| Formula | Space group | System | Theory | Remark | Result | measured |
|---|---|---|---|---|---|---|
| Si2COS | Cc | - | DFT (PBEsol) | - | calculated band gap 2.66 eV | - |
| hexagonal iron(II) telluride | P6_3/mmc | - | DFT (PBEsol) | - | volume 17.8 Å3/atom | volume 17.67 Å³/atom (diffraction) |
| SnO | Pmn21 | sheet, 4 layers | PET-OMAD-S+D3(BJ) (machine-learned potential) | - | cleaving energy 0.63 J/m² | - |
| cerium copper germanide (CeCu2Ge2) | I4/mmm | (100) facet, film thickness 6.2 Å | DFT (PBEsol) | - | surface energy σ 1.63 J/m² | - |
| ordered CdS0.5Se0.5 | Pmn2_1 | neutral antisite S on the Se sublattice, 32-atom supercell, referenced to the pure elements | MACE-MPA-0 (machine-learned potential) | - | defect formation enthalpy ΔH_f -0.03 eV | - |
| SnGe2Se3 | Cm | - | DFT (PBEsol) | - | formation energy -0.30 eV per atom | - |
| ordered W0.6Mo0.4 | Fmmm | Nb incorporated on the W sublattice (next to 2 Mo and 6 W), Nb doping level: 4.76% | DFT (PBEsol) | - | DOS within ~0.4 eV of E_F 0.537 states/eV per atom | - |
| MnP-type ZrTe | Pnma | (100) surface, 11.1 Å film | DFT (PBE) | - | work function 4.53 eV | - |
| ScInAl2N4 | I-4 | neutral Sc vacancy, 32-atom cell | DFT-LDA | - | total spin magnetic moment of the cell 1 μ_B; largest atomic spin magnetic moment 0.250 μ_B | - |
| Sr2HfSnO6 | I4/m | (100) surface, 11.4 Å film | DFT (PBE) | doubtful: it includes the strain energy of another functional's geometry | surface energy σ 1.16 J/m² | - |
| ZnAl intermetallic | R-3m | Si incorporated on the Al sublattice, 1 of 16 replaced | WC | doubtful: it includes the strain energy of another functional's geometry | substitutional energy 0.52 eV | - |
| CrZrO3 | Pnma | - | DFT (PBEsol) | not the ground state | largest atomic spin magnetic moment 2.923 μ_B | - |
| (11-20) ordered In0.6Al0.4As surface | R3m | film thickness 4.2 Å | r²SCAN+rVV10 | doubtful: it includes the strain energy of another functional's geometry | surface energy σ 0.62 J/m² | - |
| rutile chromium dioxide | - | - | DFT (PBEsol) | - | lattice constant a 4.387 Å; cell length c 2.890 Å; theoretical density 5.015 g/cm³; average nearest-neighbor distance 1.882 Å; smallest interatomic separation 1.882 Å | a = 4.41, c = 2.91 Å (tetragonal), density 4.9 g/cm³ |
| (010) thenardite-type silver sulphate surface | - | film thickness 8.5 Å | HSE06@PBE | - | calculated smallest valence-to-conduction band gap at the same k-point 3.215 eV | - |
| Al2SeS | P63mc | - | PBEsol+D3(BJ) | - | calculated band gap 0.96 eV | - |
| HfGa intermetallic | P-6m2 | (11-20) facet, film thickness 9.4 Å | r2SCAN meta-GGA | doubtful: it includes the strain energy of another functional's geometry | surface energy σ 1.39 J/m² | - |
| (10-11) hR3-calcium disilicide surface | - | film thickness 12.9 Å | DFT (PBEsol) | - | average nearest-neighbor distance 2.580 Å; distance between the top and bottom atomic planes of the slab 10.56 Å; smallest interatomic separation 2.352 Å | - |
| (10-10) wurtzite indium nitride surface | P6_3mc | film thickness 6.2 Å | optB88-vdW | doubtful: it includes the strain energy of another functional's geometry | surface energy σ 1.35 J/m² | - |
| Br3Cl3Rb2Sn | Fmm2 | - | DFT (PBE) | doubtful | hole effective mass (harmonic mean over directions) 1.258 m_0 | - |
| Ge | P-3m1 | neutral H interstitial, 36-atom cell, from the pure elements | PET-OMat-S (machine-learned potential) | - | defect formation enthalpy ΔH_f 0.99 eV | - |
| titanium orthosilicate (TiSiO4) | Pmc2_1 | (010) facet, film thickness 15.3 Å | SCAN | - | electron affinity χ 3.34 eV | - |
| silicon carbide (SiC) | I-4m2 | neutral interstitial Li atom, 32-atom supercell at +1% equibiaxial strain parallel to (001), Si-rich growth conditions | DFT (PBE) | - | defect formation enthalpy ΔH_f 1.75 eV | - |
| ordered GaAs0.4Sb0.6 | - | (100) film, t_film ≈ 8 Å, surface ∥ parent {110}_cubic, outermost As → N | HSE06 hybrid DFT | - | electron affinity χ 3.73 eV | - |